formula  symmetry  case  functional  remark  volume [Å³ per atom]  experimental value
ordered Ta1.5Nb0.5WCu  Pmm2, no. 25  -  HSE12s  -  16.0  -
ZrCo2Si2  I4/mmm, no. 139  (100)-plane biaxial strain: +3%  MACE-MPA-0 (machine-learned potential)  -  14.1  -
In4AgCu3Hf4Mg4  P-43m, no. 215  -  PBEsol  -  18.6  -
AuAgK2Se2  P-6m2, no. 187  -  r2SCAN+D3(BJ)-ATM  -  26.6  -
Al2GeSe  I-42d, no. 122  (001)-plane biaxial strain: -1.6%  optB88-vdW  -  24.5  -
Sn2BaO3  C2/c, no. 15  under 2 GPa pressure  PET-OMAD-S (machine-learned potential)  -  19.5  -
TiSrH4  R-3m, no. 166  under 2 GPa pressure  WC  -  10.1  -
Co2Cu5Ni5  C2/m  +1.5% biaxial strain in the (001) plane  r2SCAN  -  11.1  -
WMoSTe3  P3m1  -  r2SCAN+rVV10  -  23.7  -
AlCoIrMn  P4/nmm, no. 129  uniaxially strained by +1.6% along [001]  r2SCAN  -  13.0  -
Ba2Cu2Cr2TeS5  Pm  -  r2SCAN  -  22.2  -
NiCo2W  P4/mmm, no. 123  uniaxially strained by +1.2% along [001]  PBEsol  -  11.3  -
CuCsAs  C2/m, no. 12  (100)-plane biaxial strain: -0.5%  HSE12s  -  31.9  -
Sc2H2IBr3  P3m1  -  rev-vdW-DF2  -  20.4  -
NbMoSe4  Pmma  -  r2SCAN+D3(BJ)  -  21.2  -
SnCaBr4  C2/m, no. 12  -  r2SCAN+rVV10  -  33.1  -
Ta4InGa  C2/m  -  PBEsol  -  17.7  -
In5Ni4  I4/mmm, no. 139  -  MACE-MPA-0 (machine-learned potential)  -  17.3  -
CrC  Fm-3m  -  r2SCAN  doubtful  8.9  -
tantalum disilicide  Pnma, no. 62  -  PET-OMat-S (machine-learned potential)  -  15.5  TaSi2 (P6422): volume = 14.47 Å³/atom (diffraction)
NiCo3Pt  R3m, no. 160  uniaxially strained by -0.75% along [010]  PBEsol  -  11.6  -
Mg7Zn  P-6m2  -  PBEsol  -  21.1  -
ErKO2  R-3m, no. 166  uniaxially strained by +1.6% along [0001]  PET-OMat-S (machine-learned potential)  -  16.2  unstrained ErKO2 (R-3m): volume = 15.78 Å³/atom (diffraction)
IrRe3  Pm-3m, no. 221  (001)-plane biaxial strain: +1%  HSE06  -  14.4  -
PdTa  P4/nmm, no. 129  (001)-plane biaxial strain: -1.5%  PBEsol  -  15.9  -
Cu5Ni6Ir  Immm, no. 71  -  PBEsol  -  11.1  -
InTa4C2As  P-6m2, no. 187  -  MS-B86bl  -  14.8  -
delta′-Ti2N  I41/amd  +2.4% uniaxial strain along [001]  PBEsol  -  12.5  unstrained Ti2N (I41/amd): volume = 12.58 Å³/atom (diffraction)
Al2W5Ti  P-4m2, no. 115  -  HSE06  -  15.3  -
CsK3S2  I-42d  -  MACE-MPA-0 (machine-learned potential)  -  38.0  -
V2NbGe6  C222, no. 21  (010)-plane biaxial strain: -0.75%  r2SCAN  -  14.9  -
TaSiC2  P3m1, no. 156  (0001)-plane biaxial strain: +1.6%  PET-MAD-S 1.6 (machine-learned potential)  -  12.5  -